Simulation summary

When Te substituting for Al in Al2O3 (Pbcn) (6.25% Te) is calculated with mTASK, the computed widest band gap in the vicinity of the Fermi level is 2.498 eV and the computed energy gap between occupied and unoccupied states is 1.572 eV. When undoped Al2O3 (R-3c) is measured, the band gap is 8.8 eV.
We ran r2SCAN on tetragonal NiMo₄Ta₅ (#123) and found that its average DOS within approximately ±0.2 eV of the Fermi level is 0.735 states/eV per atom.
When tetragonal Sc₂Ti₂CBi₂(001) surface (#139) (film thickness 7.4 Å) is calculated with r2SCAN, the E_surf is 0.52 J/m^2.
We ran PET-MAD-S 1.6+D3(BJ) (machine-learned potential) on monoclinic ZnMgSr₄Sb₄ (#8) and found that its bulk modulus B is 35 GPa.
When tetragonal Al₃Ag (#129) is calculated with PET-MAD-S 1.6 (machine-learned potential), the atomic volume is 16.2 Å³/atom.
When monoclinic Sb₂AsS₂ (#12) is calculated with HSE06+D3, the computed minimum direct energy gap is 0.827 eV.
We ran PBEsol on a neutral Rb vacancy in tetragonal ReRb₂FCl₅ (#107) (36-atom host supercell) and found that its M_tot per cell is 11 Bohr magnetons and its maximum atom-resolved spin moment is 1.376 Bohr magnetons.
We ran PBEsol on a neutral Cd vacancy (next to 4 Te) in rhombohedral Hg₂Cd₃SeTe₄ (#160) (pure-element reservoirs, 40-atom supercell) and found that its ΔE_f is 2.10 eV.